crystal; space group; case; theory; remark; result; observed
ScSbSe2Te; R3m; sheet, 1 layer; DFT (LDA); -; orientationally averaged effective hole mass (harmonic average) 0.208 m_e; -
trigonal TiSn3O8; #156; -; optB88-vdW; -; orientationally averaged effective hole mass (harmonic average) 3.344 m_e; -
Sr6AlInN6; P-6; -; PBE+D3(BJ); doubtful; orientationally averaged effective hole mass (harmonic average) 1.593 m_e; -
MgCdAlIn3S8; R3m; -; DFT-PBE; doubtful; orientationally averaged effective hole mass (harmonic average) 0.840 m_e; -
Zn2Cd2TeSe2S; P2; -; DFT (r2SCAN); -; "orientationally averaged effective hole mass (harmonic average) 0.262 m_e; ΔE_mix vs. P-42m Zn4TeSe2S and P-42m Cd4TeSe2S 14.05 meV atom⁻¹"; -
orthorhombic NaLaZr2O6; #44; -; DFT-PBE; doubtful; orientationally averaged effective hole mass (harmonic average) 1.935 m_e; -
monoclinic Na2Mg2SbP; #8; -; AM05; -; orientationally averaged effective hole mass (harmonic average) 0.374 m_e; -
rhombohedral Tl3SbS3; #160; -; DFT-PBE; -; orientationally averaged effective hole mass (harmonic average) 0.512 m_e; hole mass 0.196 m_e (light holes, 10 K, from exciton line shapes in wavelength-modulated reflection)
triclinic Sn3Se2S4; #2; isolated sheet, 2-layer stack; PBE+D3(BJ); doubtful; orientationally averaged effective hole mass (harmonic average) 0.458 m_e; -
rhombohedral SbAsI6; #146; -; TASK; -; orientationally averaged effective hole mass (harmonic average) 1.066 m_e; -
InAlO3; Cm; -; DFT-PBEsol; doubtful; orientationally averaged effective hole mass (harmonic average) 3.323 m_e; -
monoclinic MgCdZn6O8; #8; -; DFT-PBE; -; orientationally averaged effective hole mass (harmonic average) 0.488 m_e; -
Mg3ZnSn2Si2O12; R3; -; RPBE; doubtful; orientationally averaged effective hole mass (harmonic average) 3.550 m_e; -
monoclinic SiGeCOS; #9; -; DFT (LDA); doubtful; orientationally averaged effective hole mass (harmonic average) 2.386 m_e; -
orthorhombic SnSi2Ge3; #31; -; DFT-PBE; doubtful: the gap is so narrow that the bands may be inverted; orientationally averaged effective hole mass (harmonic average) 0.045 m_e; -
cubic Mg2PbO4; #227; -; PBE+D3(BJ); -; orientationally averaged effective hole mass (harmonic average) 1.595 m_e; -